Computed values

| formula | space group | system | experimental value | method | remark | result |
|---|---|---|---|---|---|---|
| RbKH2I4 | I4 | - | - | MACE-MPA-0 (machine-learned potential) | - | volume 37.7 Å³ per atom |
| Ru2Ni3 | Immm | - | - | BEEF-vdW | - | density of states within about 0.2 eV of the Fermi level 1.325 states/eV per atom |
| Zr5S4 | I4/m | - | - | r²SCAN | - | density of states within about 0.2 eV of the Fermi level 0.694 states/eV per atom |
| PrSCl | P4/nmm | - | - | B3LYP | - | largest spin moment on one atom 1.912 μB |
| Mg2NaAlSe4 | I-42m | - | - | GGA-PBEsol | - | elastic constant C33 35.12 GPa; elastic constant C44 20.59 GPa; Poisson's ratio (Hill average) 0.366; longitudinal speed of sound in a polycrystal 4.050 km/s; transverse speed of sound in a polycrystal 1.859 km/s; elastic Debye temperature 210.1 K |
| B3 hafnium nitride | - | - | - | DFT-LDA | doubtful | mean Fermi velocity 7.336 10⁵ m/s |
| TaCo3 | Pmmn | - | - | HSE | - | calculated band gap 0.00 eV |
| Ni2HfGe2 | I4/mmm | - | - | GGA-PBEsol | - | density of states within about 0.2 eV of the Fermi level 0.557 states/eV per atom |
| ZnO | P3m1 | +2.4% uniaxial strain along [11-20] | unstrained ZnO (phase not stated): band gap = 3.37 eV (direct, bulk, approximate) | vdW-DF3-opt1 | - | calculated band gap 0.59 eV |
| La2NiO4 | I4/mmm | biaxially strained by +2% in the (001) plane | unstrained La2NiO4 (I4/mmm): volume = 13.52 Å³/atom (diffraction) | GGA-PBEsol | doubtful | volume 13.2 Å³ per atom |
| ZnAg2SiTe3S | P1 | - | - | TASK | - | calculated band gap 1.90 eV |
| TiGeO4 | Cmmm | - | - | rigid-ion Morse (force field) | - | shear modulus (Hill average) 146.4 GPa; Young's modulus (Hill average) 368.2 GPa; Poisson's ratio (Hill average) 0.257; longitudinal speed of sound in a polycrystal 9.331 km/s; transverse speed of sound in a polycrystal 5.335 km/s; elastic Debye temperature 821.2 K |
| WN2 (tungsten dinitride) | R-3m | - | - | r²SCAN | - | elastic Debye temperature 368.4 K |
| Ti4ZnRh | P4/nmm | under an applied pressure of 16 GPa | - | r²SCAN | - | calculated band gap 0.00 eV |
| LuFeC2 | P4/nmm | - | - | GGA-PBEsol | - | lowest optical phonon at the zone centre (negative if imaginary) 93.35 cm⁻¹ |
| CuAlSnSe4 | I-4 | - | - | mBJ | - | median energy of the optical transitions 5.050 eV |